Computed values

Compound, Space group, System, observed, Theory, Remark, Theoretical band gap [eV]
monoclinic TiSnS4, Pc, -, -, PBE, doubtful: it relaxed to a cell whose proportions differ from the given one's by over 8%, 0.46
hexagonal Ga2B2N3As, P-6m2, -, -, rev-vdW-DF2, -, 0.69
hexagonal NiNbS4, P-6m2, -1.2% biaxial strain in the (0001) plane, -, PBE+D3(BJ), -, 0.00
tetragonal BiOI, -, +0.8% biaxial strain in the (001) plane, "unstrained BiOI (tetragonal, P4/nmm): band gap 1.7 eV", PBE+D3(BJ), -, 1.54
rock-salt ZnO, -, -, "ZnO (adamantine, P63mc): band gap 3.3 eV (300 K)", PBE, -, 0.70
Al2AsSb, R3m, -, -, HSE06@PBE, -, 0.98
ilmenite-type NaBiO3, -, -, band gap 2.62 eV, PBEsol, -, 1.09
monoclinic TaNbAs2, Pm, -, -, r²SCAN+rVV10, -, 0.00
tetragonal Co4AgCu3, I4/mmm, -, -, LDA, -, 0.00
TiNi, P4/nmm, +3% biaxial strain in the (001) plane, "unstrained TiNi (austenite, Pm-3m): band gap 0 eV (metallic, no gap)", optB86b-vdW, -, 0.00
trigonal RbLiSO, P3m1, -, -, HSE06, -, 2.05
matlockite (PbFCl), -, -, "band gap 5.2 eV (single crystal, reflection spectroscopy)", GW (G0W0@PBE), -, 5.13
orthorhombic Ga4AlAs5, Imm2, -, "Al0.2Ga0.8As (alloy, F-43m): band gap 1.76 eV (film, low temperature, -400 mV bias, photocurrent onset)", PBE+D3(BJ), -, 0.75
cristobalite-type BAsO4, I-4, -, -, HSE06@PBE, -, 6.50
CdI2-type PtO2, -, +3.6% biaxial strain in the (0001) plane, "PtO2 (P-3m1): band gap 1.3 eV (film, optical)", PBE0@PBE, -, 3.13
monoclinic Ge4OS3, Pm, -, -, HSE06@PBE, -, 1.45